Crystal & Space group & Case & Functional & Remark & Result & lab value \\
\hline
Nb3VAu2 & P1 & - & DFT-PBEsol & - & mean atomic volume 16 Å3/atom & - \\
orthorhombic PtSn4 & Ccce, No. 68 & +2.25% shear deformation between [010] and [001] & DFT-PBEsol & - & calculated electronic band gap 0.0 eV & unstrained PtSn4 (orthorhombic PtSn4 type, Ccce): band gap = 0 eV (metallic, no gap) \\
monoclinic ordered Cd0.75Zn0.25Se0.75Te0.25 & Pm, No. 6 & - & Stillinger-Weber (force field) & - & G_VRH 29.12 GPa; Young's modulus (Voigt–Reuss–Hill average) 74.19 GPa; Poisson's ratio from the Hill-averaged bulk and shear moduli 0.274; vL (polycrystal) 4.048 km/s; vt (polycrystal) 2.258 km/s; Debye temperature (elastic) 246.8 K & - \\
monoclinic ordered CrTa0.5Nb0.5C2 & P2/m, No. 10 & - & r2SCAN+rVV10 & - & total magnetic moment per atom 0.6 μB per atom & - \\
tetragonal Sr5Bi2OSe & P4/mmm, No. 123 & - & DFT-r2SCAN & - & G_VRH 27.68 GPa; Young's modulus (Voigt–Reuss–Hill average) 67.86 GPa; C11 84.15 GPa; C12 18.89 GPa; C13 21.08 GPa & - \\
Ni12AlSb3 & P4/mmm & on the lattice of Ni12AlAs3 & DFT-PBEsol & - & calculated electronic band gap 0.0 eV & - \\
orthorhombic AlCo & Pnma, No. 62 & - & DFT-r2SCAN & - & mean atomic volume 12 Å3/atom & - \\
monoclinic LaTlInYSe4 & P2/m, No. 10 & - & DFT-HSE06 & - & calculated electronic band gap 1.5 eV & - \\
monoclinic KCaPO4 & P21/c, No. 14 & - & DFT-r2SCAN & - & conduction-band effective mass 0.58 m_e & - \\
monoclinic SrSi4O9 & C2, No. 5 & - & AM05 & doubtful & hole effective mass mh* harmonically averaged over directions 2.204 m_e & - \\
hexagonal Zr4C2SbS & P-6m2, No. 187 & - & SevenNet-l3i5 (machine-learned potential) & without LO-TO splitting & top zone-centre optical mode 539 cm^-1 & - \\
hexagonal Ti4ZrSiN2 & P-6m2, No. 187 & - & BEEF-vdW & - & enthalpy of formation -1.0 eV atom⁻¹ & - \\
Zr2CrWN4 & C2/m & on the lattice of Zr2TiWN4 & DFT (LDA) & - & total magnetic moment per atom 0.3 μB per atom & - \\
MnWS2Se2 & P-3m1 & - & DFT-HSE06 & - & calculated electronic band gap 0.0 eV & - \\
tetragonal Lu3O4I & P4/mmm, No. 123 & - & DFT-PBEsol & - & C33 83.78 GPa; C44 3.87 GPa; Poisson's ratio from the Hill-averaged bulk and shear moduli 0.334 & - \\
rhombohedral tungsten hexachloride & R-3, No. 148 & +2.25% shear deformation between [1-100] and [11-20] & HSE06+D3 & - & calculated electronic band gap 2.8 eV & - \\
orthorhombic mercuric chloride & Pnma, No. 62 & (100) biaxial strain, ε = +1.5% & HLE17 & - & calculated electronic band gap 3.6 eV & unstrained HgCl2 (Pnma): band gap = 4.4 eV \\
MgSn3N4 & Pm-3m & - & HISS+SOC & - & average DOS within approximately ±0.2 eV of the Fermi level 0.166 states/eV per atom; G_VRH 100.6 GPa; Young's modulus (Voigt–Reuss–Hill average) 255.9 GPa; C11 298.4 GPa; C12 131.8 GPa; C44 114.1 GPa & - \\
tetragonal Hf2ReRh & P4/mmm, No. 123 & - & DFT-PBEsol & - & C33 361.9 GPa; C44 79.56 GPa; Poisson's ratio from the Hill-averaged bulk and shear moduli 0.310; vL (polycrystal) 4.602 km/s; vt (polycrystal) 2.414 km/s; Debye temperature (elastic) 313.5 K & - \\
monoclinic MgZn3Hg2Te6 & C2, No. 5 & - & PET-OMat-S (machine-learned potential) & - & G_VRH 17.20 GPa; Young's modulus (Voigt–Reuss–Hill average) 44.73 GPa; Poisson's ratio from the Hill-averaged bulk and shear moduli 0.301; vL (polycrystal) 3.203 km/s; vt (polycrystal) 1.710 km/s; Debye temperature (elastic) 177.9 K & - \\
orthorhombic Hf2FeIr3 & Cmmm, No. 65 & - & DFT-PBEsol & - & bulk modulus B0 232 GPa & - \\
Sr2Hg2As3 & C2/m & - & DFT-r2SCAN & - & density 7.097 g/cm3; average nearest-neighbour interatomic distance 2.790 Å; length of lattice vector a 16.79 Å; unit cell dimension b 4.513 Å; unit-cell parameter c 12.43 Å; angle β between the conventional lattice vectors a and c 127.2 ° & - \\
Fe3AlInSi3 & P-1 & +1% biaxial strain in the (001) plane & DFT-HSE06 & - & longest Fe bond length in the first coordination shell 2.871 Å; strain perpendicular to the (001) plane -0.577 % & - \\
monoclinic C6H5ClN2O2 & Pc, No. 7 & at a pressure of 2 GPa & rVV10 & - & longest O bond length in the first coordination shell 1.274 Å; ΔV/V -10.28 % & - \\
Ti4TaAl5 & P4/mmm & +1.6% biaxial strain in the (001) plane & DFT-PBEsol & - & mean atomic volume 16 Å3/atom & - \\
trigonal HfMo3Se2Te6 & P3m1, No. 156 & - & DFT (LDA) & doubtful: it includes the strain energy of another functional's geometry & enthalpy of formation -0.5 eV atom⁻¹ & - \\
trigonal ordered Cd0.5Zn0.5Se & P3m1, No. 156 & (0001) biaxial strain, ε = -1.2% & PET-OMat-S+D3(BJ) (machine-learned potential) & - & elastic strain energy 2.224 meV/atom; average in-plane stress (tensile positive) -1.200 GPa & - \\
monoclinic As3N5 & C2/c, No. 15 & at a pressure of 20 GPa & DFT-r2SCAN & - & mean atomic volume 11 Å3/atom & - \\
trigonal ordered Hf1.5Zr0.5OTe & P3m1, No. 156 & - & DFT-PBEsol & - & frequency of the lowest Γ-point optical mode (negative values denote imaginary frequencies) 58.98 cm^-1 & - \\
ZnS & P63mc & at 7.5 GPa & DFT-HSE06 & - & calculated electronic band gap 3.8 eV & ZnS (phase not stated) at ambient pressure: band gap = 3.6 eV (300 K) \\
monoclinic C2I4O2Pt2 & C2/c, No. 15 & at a pressure of 2 GPa & r2SCAN+D3(BJ) & doubtful & conduction-band effective mass 1.40 m_e & - \\
monoclinic BiSb3Te6 & C2/c, No. 15 & - & MACE-MPA-0 (machine-learned potential) & - & mean atomic volume 33 Å3/atom & - \\